First-principles data

Within LDA, CdNiCl4 [C2/m, monoclinic] (-2.4% uniaxial deformation along [010]) is found to have a largest spin moment on one atom of 1.372 μB, an energy relative to the unstrained cell of 2.713 meV/atom and a uniaxial stress, positive in tension of -1.846 GPa. Tm4NiCd [F-43m, cubic] was studied in PBE, where its lattice constant a equals 13.31 Å. In experiments on Tm4NiCd (F-43m), a = 13.31 Å (Guinier powder X-ray diffraction). WC-type NbN (under uniaxial strain of +3% in the [1-100] direction, other dimensions fixed) was studied in PBEsol, where its mean distance to the nearest neighbour equals 2.227 Å, its shortest distance from N to its first shell of neighbours equals 2.227 Å and its longest distance from N to its first shell of neighbours equals 2.250 Å. Pb2SnS4 [Ama2, orthorhombic] was studied in PBEsol (remark: doubtful), where its mean electron mass equals 0.76 m_e. Within HSE06@PBE, cubic K3Sb (pressure: 2 GPa) is found to have a calculated smallest direct gap of 2.328 eV. Experiment gives K3Sb (cubic, Fm-3m) a band gap of 1.4 eV (p-type photocathode). Within GFN1-xTB (tight binding), rock-salt VC [Fm-3m] is found to have a volume of 9 Å³/atom. When it is measured, the volume is 9.14 Å³/atom (diffraction). Within PBE+U, LiBaV2O6 [P4/mmm, tetragonal] is found to have an energy of formation of -2.5 eV/atom. Within PBEsol, Hf2ZrTiO8 [R3m] is found to have a hole mass (harmonic mean over directions) of 0.739 m_e.